First-principles data

With PBEsol, we obtain for HfZr$_{5}$N$_{6}$ (C2/m, #12) (biaxially strained by +1% in the (100) plane) an a-axis length of 16.87 angstrom, a lattice constant b of 3.194 angstrom, a lattice constant c of 5.615 angstrom, a ρ of 8.365 g/cc, a ⟨d$_{NN}$⟩ of 2.263 angstrom and a distance from zirconium to the closest atom in its first coordination shell of 2.271 angstrom.
Calculations on BaSrZr2O6 (P4/mmm) (+0.75% biaxial strain in the (001) plane) with PBEsol yield an a-axis length of 4.189 angstrom, a lattice constant c of 8.284 angstrom, a ρ of 5.751 g/cc, a ⟨d$_{NN}$⟩ of 2.248 angstrom, a distance from strontium to the closest atom in its first coordination shell of 2.908 angstrom and a maximum distance from Sr to its first-shell neighbors of 2.962 angstrom.
Calculations on MgGdGe2 (I41/amd) with PBE+U yield an a-axis length of 4.241 angstrom and a lattice constant c of 38.78 angstrom.
With LDA, we obtain for PbSi$_{7}$C$_{8}$ (P3m1, #156) an a-axis length of 3.138 angstrom, a lattice constant c of 20.72 angstrom, a ρ of 4.697 g/cc, a ⟨d$_{NN}$⟩ of 1.889 angstrom, a distance from carbon to the closest atom in its first coordination shell of 1.820 angstrom and a maximum distance from C to its first-shell neighbors of 1.915 angstrom.
With PBE, we obtain for VCrSe$_{2}$ (C2/m, #12) (under uniaxial strain of -2.4% in the [010] direction) an a-axis length of 6.270 angstrom, a lattice constant b of 3.774 angstrom, a lattice constant c of 6.064 angstrom, a ρ of 6.041 g/cc, a ⟨d$_{NN}$⟩ of 2.579 angstrom and a distance from chromium to the closest atom in its first coordination shell of 2.571 angstrom.
Calculations on GeSSe (P3m1) (-1.6% biaxial strain in the (0001) plane) with PBE+D3(BJ) yield an a-axis length of 3.449 angstrom, a lattice constant c of 5.917 angstrom, a ρ of 5.003 g/cc, a ⟨d$_{NN}$⟩ of 2.462 angstrom, a distance from selenium to the closest atom in its first coordination shell of 2.522 angstrom and a maximum distance from Se to its first-shell neighbors of 2.522 angstrom. In the lab, unstrained GeSSe (β) shows a density of 3.6 g/cm³ (after shock compression).
With PBE, we obtain for rhombohedral Sb an a-axis length of 4.379 angstrom, a lattice constant c of 11.48 angstrom, a ρ of 6.365 g/cc, a ⟨d$_{NN}$⟩ of 2.954 angstrom and a closest interatomic contact involving antimony of 2.954 angstrom. As measured, it has a = 4.308, c = 11.274 Å (diffraction) and a density of 6.68 g/cm³ (grey, 293 K).
Calculations on Cd$_{4}$Hg$_{2}$STe$_{5}$ (P3m1, #156) (under uniaxial strain of +1% in the [0001] direction) with PBE yield an a-axis length of 4.604 angstrom, a lattice constant c of 22.81 angstrom, a ρ of 6.030 g/cc, a ⟨d$_{NN}$⟩ of 2.799 angstrom, a distance from cadmium to the closest atom in its first coordination shell of 2.572 angstrom and a maximum distance from Cd to its first-shell neighbors of 2.867 angstrom.
With PBEsol, we obtain for NbWO$_{5}$ (Amm2, #38) (biaxially strained by +2.4% in the (001) plane) an a-axis length of 3.917 angstrom, a lattice constant b of 3.898 angstrom, a lattice constant c of 12.70 angstrom, a ρ of 6.109 g/cc, a ⟨d$_{NN}$⟩ of 1.933 angstrom and a distance from niobium to the closest atom in its first coordination shell of 1.898 angstrom.
With PBEsol, we obtain for Y$_{2}$NiAlO$_{6}$ (R-3, #148) (biaxially strained by +2% in the (0001) plane) an a-axis length of 5.429 angstrom, a lattice constant c of 12.28 angstrom, a ρ of 5.715 g/cc, a ⟨d$_{NN}$⟩ of 1.978 angstrom, a distance from yttrium to the closest atom in its first coordination shell of 2.243 angstrom and a maximum distance from Y to its first-shell neighbors of 2.243 angstrom.
Calculations on CdSnHg$_{2}$Se$_{4}$ (Pmmm, #47) with PBEsol yield an a-axis length of 4.064 angstrom, a lattice constant b of 5.722 angstrom, a lattice constant c of 8.078 angstrom, a ρ of 8.383 g/cc, a ⟨d$_{NN}$⟩ of 2.841 angstrom and a distance from selenium to the closest atom in its first coordination shell of 2.825 angstrom.
With r²SCAN, we obtain for ordered Si$_{0.5}$Ge$_{2.5}$N$_{4}$ (Pm, #6) (biaxially strained by -1.5% in the (001) plane) an a-axis length of 7.846 angstrom, a lattice constant b of 3.006 angstrom, a lattice constant c of 8.020 angstrom, a ρ of 5.062 g/cc, a ⟨d$_{NN}$⟩ of 1.794 angstrom and a distance from nitrogen to the closest atom in its first coordination shell of 1.733 angstrom.